DFT results

compound; space group; system; method; remark; result; experimental value
tetragonal Nb6TlIn; #115; superlattice with a 2 + 2 repeat; SG4; -; DOS within ~0.4 eV of EF 1.278 states/eV per atom; -
cubic Lu3AlO; #221; -; r2SCAN meta-GGA; -; E_form -1.4 eV per atom; -
tetragonal MnIrPt2; #123; -; HSE06 hybrid DFT; not the ground state; calculated E_gap 0.0 eV; -
rhombohedral NbSeSH; #160; superlattice with a 2 + 2 repeat; rVV10; -; V/N 16 Å³ per atom; -
rhombohedral SrNiCu2; #160; -; vdW-DF-cx; -; calculated E_gap 0.0 eV; -
cubic Zr4C; #221; -; vdW-DF-cx; doubtful: it includes the strain energy of another functional's geometry; E_form -0.3 eV per atom; -
tetragonal ordered Ba2Zn0.5Cd0.5; #123; superlattice with a 1 + 1 repeat; TASK; -; DOS within ~0.4 eV of EF 0.828 states/eV per atom; -
trigonal Ti4GeBCP; #156; superlattice with a 1 + 1 repeat; r2SCAN meta-GGA; -; "crystal density 4.902 g/cm³; average nearest-neighbor distance 2.298 Å; unit-cell parameter a 3.195 Å; c-axis length 12.18 Å; mean separation ⟨d⟩ between carbon and its 6 closest neighbors 2.177 Å; mean separation ⟨d⟩ between boron and its 6 closest neighbors 2.221 Å"; -
tetragonal Ca2Rh2SiGeN2; #99; superlattice with a 1 + 1 repeat; HISS; -; V/N 16 Å³ per atom; -
orthorhombic Cr2Ru3Rh3Zn4; #47; superlattice with a 2 + 2 repeat; r2SCAN meta-GGA; -; "DOS within ~0.4 eV of EF 0.760 states/eV per atom; spin polarization near the Fermi level 29.67 %; max. atomic spin moment ms 2.599 μB"; -
triclinic Cu4SnGeS6; #1; superlattice with a 1 + 1 repeat; PET-OMat-S+D3(BJ) (machine-learned potential); -; E_form -0.4 eV per atom; -
GeSc2S2Te2; Imm2; -; WC; doubtful: it includes the strain energy of another functional's geometry; E_form -1.0 eV per atom; -
BaMg2Sb2; I4/mmm; -; r2SCAN meta-GGA; -; "lowest photon energy hν with α ≥ 10 μm⁻¹ 1.990 eV; R(589 nm) 41.44 %; real refractive index (589 nm) 4.438; optical extinction coefficient at a wavelength of 589 nm 0.862; real refractive index (193 nm) 0.806; optical extinction coefficient at a wavelength of 193 nm 2.082"; -
hexagonal MgAu2Al; #194; -; r2SCAN meta-GGA; -; DOS within ~0.4 eV of EF 0.205 states/eV per atom; -
cubic NaSrHgBi; #216; -; HSE06 hybrid DFT; -; calculated E_gap 0.6 eV; -
orthorhombic ordered Ti3Te0.5S0.5; #38; superlattice with a 1 + 1 repeat; r2SCAN meta-GGA; -; DOS within ~0.4 eV of EF 0.819 states/eV per atom; -
ordered GaTe0.5Se0.5; -; 2D form, bilayer, 180° twist, Se above a hollow site; r²SCAN+D3(BJ); doubtful; electron affinity 3.7 eV; -
hcp Sn; #194; -; GW (G₀W₀@PBEsol); -; calculated E_gap 0.0 eV; Sn (α, Fd-3m): band gap 0.0 eV (0 K)
orthorhombic Ba2Zn4Si3Ge; #38; -; HSE06 hybrid DFT; -; DOS within ~0.4 eV of EF 0.141 states/eV per atom; -
tetragonal TiPd2; #139; -; RPA@r²SCAN; doubtful: it includes the strain energy of another functional's geometry; E_form -0.6 eV per atom; -
tetragonal TaVSi4; #123; superlattice with a 1 + 1 repeat; DFT (PBEsol); -; V/N 13 Å³ per atom; -
chalcopyrite AgGaS2; I-42d; -; DFT (PBEsol); -; V/N 21 Å³ per atom; volume 21.30 Å³/atom (diffraction)
cubic Zn2Si; #225; -; r2SCAN meta-GGA; -; E_form 0.1 eV per atom; -
orthorhombic Pd3CuAgSb; #47; superlattice with a 1 + 1 repeat; HSE06 hybrid DFT; -; V/N 16 Å³ per atom; -
hexagonal TiMgGa; #194; -; HSE06 hybrid DFT; -; V/N 17 Å³ per atom; -
tetragonal BaCdSb2; #129; -; r2SCAN meta-GGA; -; "unit-cell parameter a 4.571 Å; c-axis length 12.44 Å; crystal density 6.303 g/cm³; average nearest-neighbor distance 3.177 Å; mean separation ⟨d⟩ between barium and its 12 closest neighbors 3.776 Å"; BaCdSb2 (SrZnBi2 type, I4/mmm): density 6.56 g/cm³ (single crystal, X-ray density, X-ray diffraction)
cubic MgNbFe2; #225; -; r2SCAN meta-GGA; doubtful; E_form 0.3 eV per atom; -
tetragonal Zr2PtCo3Si4; #115; -; HISS; -; V/N 14 Å³ per atom; -
tetragonal La2FeRuGe2; #115; superlattice with a 1 + 1 repeat; DFT-LDA; -; DOS within ~0.4 eV of EF 0.838 states/eV per atom; -
orthorhombic Mn2FeNi; #65; -; r²SCAN-L; doubtful: it includes the strain energy of another functional's geometry; E_form 0.2 eV per atom; -
monoclinic Al2SeSBr2; #6; -; CAM-B3LYP; -; median energy of optical excitations 11.48 eV; -
tetragonal BaCa2Mg; #99; -; WC; -; E_form 0.0 eV per atom; -